Calculated properties

Br5IInLaNa2 (space group P1, No. 1) by r2SCAN => lowest optical phonon frequency at Γ (imaginary shown as negative) 34.75 cm-1, mean high-frequency relative permittivity 3.473, long-wavelength index of refraction (isotropic average) 1.864
BMn2 (space group I4/mcm, No. 140), (100) biaxial strain, ε = +1% by PBEsol (remark: without LO-TO splitting) => maximum zone-center phonon frequency (no LO-TO splitting) 630 cm-1
CuCrSe2 (space group R3m), at 5 GPa by r2SCAN (remark: doubtful: the gap is so narrow that the bands may be crossed or inverted) => calculated bandgap 0.02 eV
rutile GeO2 (space group P42/mnm, No. 136), strained +4.5% in shear between [001] and [110] by SOGGA11 (remark: without LO-TO splitting) => maximum zone-center phonon frequency (no LO-TO splitting) 810 cm-1 [experimental value: unstrained GeO2 (rutile, P42/mnm): highest zone-centre phonon 870 cm⁻¹ (single crystal, nonpolarized backscattering Raman)]
Mg2CdHgSe4 (space group Pm), +1.5% biaxial strain in the (100) plane by r2SCAN => length of lattice vector a 7.256 Å, unit-cell edge length b 4.502 Å, c-axis lattice parameter 7.486 Å, density 4.791 g/cc, ⟨d_NN⟩ 2.610 Å, shortest Hg nearest-neighbour distance 2.647 Å
CaLa2O6Ti (space group R3, No. 146) by PBEsol => static dielectric constant ε_0 32.7
AlCuIrTi (space group F-43m, No. 216) by AM05 => density of states N(E) averaged over approximately E_F ± 0.2 eV 0.841 states/eV per atom, average Fermi velocity 2.707 10⁵ m/s
HgZn2S3 (space group P63mc) by PET-OMat-S+D3(BJ) (machine-learned potential) => bulk modulus B 68 GPa
AgPt2Ta (space group I4/mmm, No. 139) by HSE06 => calculated bandgap 0.00 eV
delafossite CuGaO2 (space group R-3m, No. 166) by LDA => average volume per atom 10.6 Å³/atom [experimental value: volume 11.32 Å³/atom (diffraction)]
SiW (space group P213, No. 198), cell parameters taken from CrSi by r2SCAN => ⟨d_NN⟩ 2.310 Å, mean bond length between the W site and its 13 nearest neighbours 2.608 Å
Au3CaSc2 (space group P4/mmm, No. 123) by r2SCAN => formation energy -0.86 eV per atom
GeMo2Si (space group Amm2, No. 38) by PET-OMAD-S (machine-learned potential) => G_Hill 85.64 GPa, Hill-averaged Young's modulus 225.1 GPa, isotropic Poisson ratio (VRH) 0.314, longitudinal sound velocity v_l (polycrystalline) 6.141 km s⁻¹, shear sound speed (polycrystalline) 3.197 km s⁻¹, Debye temperature derived from elastic moduli 436.8 K
BaAgO2 (space group P4/mmm) by HSE06 => average volume per atom 16.7 Å³/atom
Ag2CaGaGe (space group I4mm, No. 107) by LDA+U => density of states N(E) averaged over approximately E_F ± 0.2 eV 0.419 states/eV per atom
CoNiPt (space group Imm2, No. 44) by PET-OMat-S (machine-learned potential) => G_Hill 92.09 GPa, Hill-averaged Young's modulus 234.2 GPa, isotropic Poisson ratio (VRH) 0.272, longitudinal sound velocity v_l (polycrystalline) 4.617 km s⁻¹, shear sound speed (polycrystalline) 2.586 km s⁻¹, Debye temperature derived from elastic moduli 368.6 K
AlRuTa (space group Imma, No. 74) by PBEsol => calculated bandgap 0.00 eV
FH4Na5 (space group R-3m, No. 166) by PET-MAD-S 1.6 (machine-learned potential) (remark: without LO-TO splitting) => maximum zone-center phonon frequency (no LO-TO splitting) 913 cm-1
Hg2ZnSSe2 (space group Imm2) by HLE16 (remark: doubtful) => mean high-frequency relative permittivity 7.147, long-wavelength index of refraction (isotropic average) 2.673
AsInSZn (space group R3m, No. 160) by PET-OMAD-S (machine-learned potential) (remark: without LO-TO splitting) => maximum zone-center phonon frequency (no LO-TO splitting) 274 cm-1
Cs2SSb2SeTe2 (space group P1, No. 1), cell parameters taken from Rb2Sb2STe2Se by PBEsol => calculated bandgap 1.12 eV
AgS2Y (space group C2, No. 5) by vdW-DF-cx => calculated smallest direct gap 2.166 eV
Hg3Zn5S5Se3 (space group P3m1), +1.2% biaxial strain in the (0001) plane by optB86b-vdW => calculated bandgap 0.00 eV
Au2IK3 (space group P4/mmm, No. 123) by vdW-DF3-opt1 (remark: doubtful: the gap is so narrow that the bands may be inverted) => orientationally averaged effective hole mass (harmonic average) 0.226 m₀